Simulation summary

Crystal	Symmetry	Case	experiment	Method	Remark	Result
MnNi2Si	P42/mmc	-	-	PBEsol	not the ground state; doubtful: the average over energy may be far from the value at the Fermi level itself, and can even change the other way	D(E) averaged from about 0.4 eV below to about 0.4 eV above EF 0.707 states/eV per atom
tetragonal aluminum orthotantalate	P-4m2, no. 115	-	-	r²SCAN	-	computed energy band gap 3.51 eV
Hg2BiCl	R3m	at 1 GPa	-	PBE	-	unit-cell parameter a 4.921 Å; lattice parameter c 20.68 Å; crystallographic density Dx 7.417 g/cm^3; ⟨dNN⟩ 2.868 Å; shortest center-to-vertex distance in the Cl coordination polyhedron 3.003 Å; longest Cl bond length in the first coordination shell 3.029 Å
tetragonal manganese(IV) oxide	P42nm, no. 102	-0.5% uniaxial strain along [110]	unstrained MnO2 (β): band gap = 0.26 eV (thermal gap from intrinsic conduction, intrinsic conductivity vs temperature)	mBJ	-	computed energy band gap 1.72 eV
cubic C1 Mg3 Te1	Pm-3m, no. 221	+1.6% biaxial strain in the (001) plane, other dimensions held	-	PBE	-	computed min. direct gap 0.769 eV
trigonal Ga4 S2 Se1 Te1	P3m1, no. 156	-1% uniaxial strain along [1-100]	-	PBE+D3(BJ)	-	unit-cell parameter a 3.750 Å; lattice parameter c 15.77 Å; crystallographic density Dx 4.720 g/cm^3; ⟨dNN⟩ 2.441 Å; shortest center-to-vertex distance in the Se coordination polyhedron 2.474 Å; longest Se bond length in the first coordination shell 2.481 Å
orthorhombic Ge4 S1 Se3	Pmm2, no. 25	-	-	r2SCAN+rVV10	doubtful: it includes the strain energy of another functional's geometry	formation energy from the elements -0.18 eV per atom
orthorhombic Hf1 O5 W1	Amm2, no. 38	-	-	r²SCAN	doubtful: the gap is so narrow that the bands may be inverted	electron band mass 0.31 m_e
monoclinic Cu1 Lu1 Ni1 O4	C2/c, no. 15	-	-	PBE+U	-	unit-cell parameter a 7.340 Å; length of lattice vector b 9.563 Å; lattice parameter c 5.632 Å; ∠(a, c) of the conventional cell 130.5 °
stannite Ag2ZnSnTe4	-	-	-	PBE	-	formation energy from the elements -0.20 eV per atom
La2CoZrO6	P4/mmm	-	-	PBEsol	doubtful	formation energy from the elements -2.88 eV per atom
orthorhombic Al5 Nb1 Ti2	Pmm2, no. 25	-1% biaxial strain in the (100) plane	-	PBE	-	longest Al bond length in the first coordination shell 2.959 Å; out-of-plane strain ε⊥ for the (100) orientation 0.885 %
TaNbN2	Cm	-	-	LAK	-	D(E) averaged from about 0.4 eV below to about 0.4 eV above EF 0.049 states/eV per atom
orthorhombic Ag3 Au1 Ga1 In3	Amm2, no. 38	-3% biaxial strain in the (010) plane, other dimensions held	-	PW91	-	D(E) averaged from about 0.2 eV below to about 0.2 eV above EF 0.316 states/eV per atom
CaCoSn2O6	C2/c	-	-	PBE+U	-	computed gap between occupied and unoccupied bands at the sampled k-points (may overestimate the band gap, reported as 0 below 0.1 eV) 1.23 eV
B8 magnesium telluride	-	-	-	r²SCAN	-	lowest q = 0 optical phonon frequency ν_opt (minus sign if imaginary) 92.67 1/cm; mean clamped-ion dielectric constant 7.585; mean long-wavelength refractive index 2.754
HfZrO4	P-4m2	+1% uniaxial strain along [110]	-	PET-OMat-S+D3(BJ) (machine-learned potential)	-	atomic volume 11.2 Å^3/atom
trigonal Al1 Ga1 N2	P3m1, no. 156	+2% biaxial strain in the (0001) plane	-	PBE	-	ε(0) 10.3
rhombohedral C1 Hf1 N1 Nb1	R3m, no. 160	-1.5% uniaxial strain along [0001]	-	PET-MAD-S 1.6 (machine-learned potential)	-	atomic volume 11.5 Å^3/atom
2H-SiC	P63mc	-0.75% biaxial strain in the (0001) plane	unstrained SiC (P63mc): volume = 10.34 Å³/atom (diffraction)	PBE	-	atomic volume 10.3 Å^3/atom
hexagonal Mg1 O2 Zn1	P-6m2, no. 187	-	-	PBE+U	-	hole effective mass mh* harmonically averaged over directions 1.085 m_e
Al2AsPO8	P222	-2.4% biaxial strain in the (100) plane, other dimensions held	-	optB88-vdW	-	electron band mass 0.76 m_e
trigonal C4 Ge4 Pb1 Si7	P3m1, no. 156	at 7.5 GPa	-	PBEsol	-	unit-cell parameter a 2.985 Å; lattice parameter c 29.58 Å; crystallographic density Dx 5.399 g/cm^3; ⟨dNN⟩ 2.080 Å; shortest center-to-vertex distance in the Pb coordination polyhedron 2.977 Å; longest Pb bond length in the first coordination shell 3.193 Å
NaGa4	I4/mmm	+1% uniaxial strain along [001], other dimensions held	-	AM05	-	lowest q = 0 optical phonon frequency ν_opt (minus sign if imaginary) 49.06 1/cm
trigonal Mo1 S4 W1	P-3m1, no. 164	-	-	rev-vdW-DF2	-	atomic volume 17.9 Å^3/atom
BeCd2ZnSe4	Pm	-	-	PBE	-	shortest center-to-vertex distance in the Cd coordination polyhedron 2.607 Å; longest Cd bond length in the first coordination shell 2.650 Å
antifluorite dilithium selenide	-	-	-	PBE+D4	-	bulk modulus K 37 GPa
Ga2NAs	C2/m	-	-	revPBE	-	D(E) averaged from about 0.2 eV below to about 0.2 eV above EF 0.107 states/eV per atom
hexagonal scandium oxysulphide	P63/mmc, no. 194	-	-	PBEsol	without LO-TO splitting	highest-frequency Γ mode without LO–TO splitting 605 1/cm
WCr3O8	Cmmm	-1.6% biaxial strain in the (001) plane	-	MACE-MPA-0 (machine-learned potential)	-	strain energy 5.571 meV per atom; mean in-plane normal stress in the tension-positive convention -5.342 GPa
Heusler MgNi2In	-	-	-	PET-OMat-S (machine-learned potential)	-	atomic volume 14.7 Å^3/atom
tetragonal Cd2 In1 O2 Sb1	I4/mmm, no. 139	at 2.5 GPa	-	PBEsol	-	D(E) averaged from about 0.2 eV below to about 0.2 eV above EF 0.125 states/eV per atom